Simulation summary

1. W2SSeTe2 (space group P3m1): LAK (remark: doubtful: it includes the strain energy of another functional's geometry) ΔHf -0.26 eV per atom
2. Sn9Si7 (space group Cm): DFT-LDA (remark: doubtful: the gap is so narrow that the bands may be crossed or inverted) calculated energy band gap 0.10 eV
3. Sr3Nb2ZrO9 (space group P-3m1): SevenNet-l3i5 (machine-learned potential) K0 165 GPa
4. CePdGa6 (space group P4/mmm): GGA-PBE a 4.397 Å, cell length c 7.920 Å, crystal density 7.212 g/cm^3, mean nearest-neighbour (NN) spacing 2.634 Å; vs experiment: a = 4.345, c = 7.917 Å (layered tetragonal, single crystal X-ray diffraction)
5. WSn3S8 (space group Imm2): DFT-LDA density of states within about 0.4 eV of the Fermi energy 0.270 states/eV per atom
6. trigonal Te: r2SCAN+D3(BJ) min. optical phonon freq. at Γ (imag. as negative) 89.23 cm-1
7. Sc2GaAlO6 (space group P-6m2), uniaxial strain ∥ [1-100]: -2.25%: SevenNet-l3i5 (machine-learned potential) cell volume per atom 10.9 A^3/atom
8. La2O3 (space group Pbcn): MACE-MPA-0 (machine-learned potential) ΔHf -3.56 eV per atom; vs experiment: La2O3 (P-3m1): formation enthalpy -430.5 kcal/mol (298 K)